Computed values

PET-OMat-S (machine-learned potential) run on RbPSe₃ (#71) finished: V/N = 34.1 A^3/atom; vs measured: RbPSe3 (P3121): volume 29.22 Å³/atom (100 K, diffraction)
r²SCAN run on InGa₂P₂As (#44) finished: unit-cell edge length a = 3.988 Å, cell length b = 12.04 Å, lattice parameter c = 5.683 Å, crystal density = 4.758 g/cm^3, avg. NN distance rNN = 2.410 Å
GGA-PBEsol run on Sn3Ge3S3TeSe2 (Cm) finished: formation enthalpy = -0.32 eV per atom
r2SCAN+SOC run on Cd₅S₂Se₃ (#160) finished: formation enthalpy = -0.78 eV per atom